Computed values

PBE run on RuFeCr2N [#123], (110)-plane biaxial strain: +2% finished: density of states within about 0.2 eV of the Fermi level = 1.262 states/eV per atom
PBEsol run on SiIn [#119], at 1 gigapascals finished: density of states within about 0.2 eV of the Fermi level = 0.468 states/eV per atom, mean Fermi velocity = 10.49 10⁵ m/s
PBE run on Ru2Si [#194], at 3 gigapascals finished: density of states within about 0.2 eV of the Fermi level = 1.283 states/eV per atom, spin polarisation near the Fermi level = -11.50 %, largest spin moment on one atom = 0.370 μB
PBEsol+SOC run on MoNbSe4 [P-6m2] finished: density of states within about 0.2 eV of the Fermi level = 0.465 states/eV per atom
PBEsol run on ZrCu [#8] finished: density of states within about 0.2 eV of the Fermi level = 0.998 states/eV per atom
r²SCAN+rVV10 run on Fe2Th [#227], at 3 gigapascals finished: density of states within about 0.2 eV of the Fermi level = 1.086 states/eV per atom, spin polarisation near the Fermi level = -38.94 %, largest spin moment on one atom = 2.413 μB
PBE run on GeSn3 [P-4m2] (remark: doubtful) finished: density of states within about 0.2 eV of the Fermi level = 0.095 states/eV per atom
LDA run on Nb2N [P-3m1] finished: density of states within about 0.2 eV of the Fermi level = 0.373 states/eV per atom, mean Fermi velocity = 6.343 10⁵ m/s
PBE run on NiCo2Si6 [#164], uniaxial ε_[0001] = +2.4%, ε_⊥ = 0 finished: density of states within about 0.2 eV of the Fermi level = 0.249 states/eV per atom, energy relative to the unstrained cell = 6.993 meV/atom, uniaxial stress, positive in tension = 7.324 GPa
PBEsol run on MoAl2 [#225] finished: density of states within about 0.2 eV of the Fermi level = 1.144 states/eV per atom, mean Fermi velocity = 3.606 10⁵ m/s, spin polarisation near the Fermi level = -9.40 %
PBEsol run on YSc2N3 [#139], (001)-plane biaxial strain: +1.6%, cell clamped out of plane finished: density of states within about 0.2 eV of the Fermi level = 0.022 states/eV per atom, energy relative to the unstrained cell = 8.593 meV/atom, mean in-plane stress, positive in tension = 6.877 GPa
PBE run on Ga2NAs [#160], +2.25% shear, axes [11-20] and [0001] finished: density of states within about 0.2 eV of the Fermi level = 0.142 states/eV per atom, energy relative to the unstrained cell = 1.143 meV/atom, shear stress = 0.935 GPa
r2SCAN run on Be [#194] (remark: doubtful) finished: density of states within about 0.2 eV of the Fermi level = 0.056 states/eV per atom
r²SCAN+rVV10 run on AlSb2BiTe5 [#156] (remark: doubtful) finished: density of states within about 0.2 eV of the Fermi level = 0.128 states/eV per atom
PBE run on Fe2Sr2OS2F2 [#139], FM finished: density of states within about 0.2 eV of the Fermi level = 0.359 states/eV per atom, largest spin moment on one atom = 3.221 μB; vs observed: Fe2Sr2OS2F2 (I4/mmm): ordered moment = 3.3 μB (for Fe, give or take 0.1, taking the structure to be a non-collinear two-k one, at 12 to 20 K, by neutron diffraction, on a powder)
rSCAN run on V2CaAs2 [#164], (0001)-plane biaxial strain: +0.75% finished: density of states within about 0.2 eV of the Fermi level = 0.441 states/eV per atom
BLYP run on Ge2Ga2Te5 [#164] (remark: doubtful: the k-mesh, or the interpolation on it, may be too coarse) finished: density of states within about 0.2 eV of the Fermi level = 0.362 states/eV per atom
WC run on RuCu [P4/mmm] finished: density of states within about 0.2 eV of the Fermi level = 1.442 states/eV per atom, mean Fermi velocity = 3.612 10⁵ m/s
r2SCAN run on TaGe2 [P6222], -4.5% biaxial strain in the (10-10) plane, other dimensions held finished: density of states within about 0.2 eV of the Fermi level = 0.316 states/eV per atom, energy relative to the unstrained cell = 104.5 meV/atom, mean in-plane stress, positive in tension = -25.68 GPa
PBE+D3(BJ) run on SnVS2Se2 [#156], (0001)-plane biaxial strain: +2% finished: density of states within about 0.2 eV of the Fermi level = 0.481 states/eV per atom, spin polarisation near the Fermi level = 80.07 %, largest spin moment on one atom = 1.262 μB, energy relative to the unstrained cell = 6.876 meV/atom, mean in-plane stress, positive in tension = 2.342 GPa
rev-vdW-DF2 run on CrSbCl [#156] (remark: not the ground state) finished: density of states within about 0.2 eV of the Fermi level = 0.740 states/eV per atom, mean Fermi velocity = 2.545 10⁵ m/s, spin polarisation near the Fermi level = 63.56 %, largest spin moment on one atom = 3.363 μB
LAK run on AlZr3N [#63] finished: density of states within about 0.2 eV of the Fermi level = 0.493 states/eV per atom
r²SCAN+D3(BJ) run on BiSbSe3 [#160], at 8 gigapascals finished: density of states within about 0.2 eV of the Fermi level = 0.113 states/eV per atom
r2SCAN run on RuTiPb2O6 [#123] finished: density of states within about 0.2 eV of the Fermi level = 0.372 states/eV per atom